Q: What does r2SCAN give for Sr5O3 in Pmmn?
A: The volume is 25.9 Å^3/atom.

Q: What does r2SCAN give for BaSrZrO4 in P-31m?
A: The volume is 16.7 Å^3/atom.

Q: What does r2SCAN+rVV10 give for titanium ruthenium oxide (Ti₂RuO₇) in P6₃/mmc?
A: The volume is 12.1 Å^3/atom.

Task: estimate the r2SCAN result for scandium boride (Sc₉B) in P6̄m2.
Answer: volume 22.5 Å^3/atom

Task: estimate the r2SCAN result for barium zinc molybdenum oxide (Ba₂ZnMoO₆) in Pmc2₁.
Answer: volume 16.1 Å^3/atom

Task: estimate the r2SCAN+rVV10 result for bismuth gallium oxide (BiGaO₂) in P1̄.
Answer: volume 16.1 Å^3/atom

Task: estimate the r2SCAN+U result for BaYGaO4 in Cmcm (no spin).
Answer: volume 13.3 Å^3/atom

Task: estimate the r2SCAN+rVV10 result for Al2IrO6 in P-31m.
Answer: volume 10.7 Å^3/atom

Q: What does r2SCAN+D4 give for GeSb4Te4 in P-3m1?
A: The volume is 31.1 Å^3/atom.

Q: What does r2SCAN give for scandium aluminum titanium oxide (ScAlTiO₅) in P2₁/c?
A: The volume is 11.3 Å^3/atom.

Q: What does r2SCAN give for barium lanthanum tin nitride (BaLaSn₂N₃) in C2/m?
A: The volume is 22.2 Å^3/atom.

Task: estimate the r2SCAN+rVV10 result for intermetallic LaMn₂SnBi₅ in P4/nmm.
Answer: volume 28.7 Å^3/atom

Task: estimate the r2SCAN+rVV10 result for aluminum tungsten oxide (AlWO₅) in Pmm2.
Answer: volume 12.0 Å^3/atom

Task: estimate the r2SCAN result for ScTi3N5 in Cmcm.
Answer: volume 10.2 Å^3/atom

Q: What does r2SCAN give for Mg2Sc2O5 in C2/m?
A: The volume is 11.1 Å^3/atom.

Task: estimate the r2SCAN result for intermetallic HoNiPb₅ in P3.
Answer: volume 28.1 Å^3/atom

Q: What does r2SCAN give for zinc aluminum chromium nitride (Zn₃AlCrN₄) in P3m1?
A: The volume is 10.7 Å^3/atom.

Task: estimate the r2SCAN+U result for titanium vanadium technetium oxide (Ti₆VTc₃O₂₀) in I4₁md.
Answer: volume 10.6 Å^3/atom

Task: estimate the r2SCAN+U result for copper oxysulfate in C2/m.
Answer: volume 11.9 Å^3/atom
Experiment gives it a volume of 11.94 Å³/atom (diffraction).

Task: estimate the r2SCAN result for gallium germanide (Ga₅Ge₂) in Cmc2₁.
Answer: volume 23.1 Å^3/atom

Q: What does r2SCAN+rVV10 give for intermetallic KNaHgSn in P2₁/m?
A: The volume is 32.1 Å^3/atom.

Q: What does r2SCAN give for potassium iron telluride (K₄FeTe₃) in Cmc2₁?
A: The volume is 36.2 Å^3/atom.

Q: What does r2SCAN give for InRuO4 in Pnc2?
A: The volume is 11.6 Å^3/atom.

Task: estimate the r2SCAN result for calcium manganese iron oxide (CaMn₄Fe₃O₁₂) in Im3̄.
Answer: volume 9.7 Å^3/atom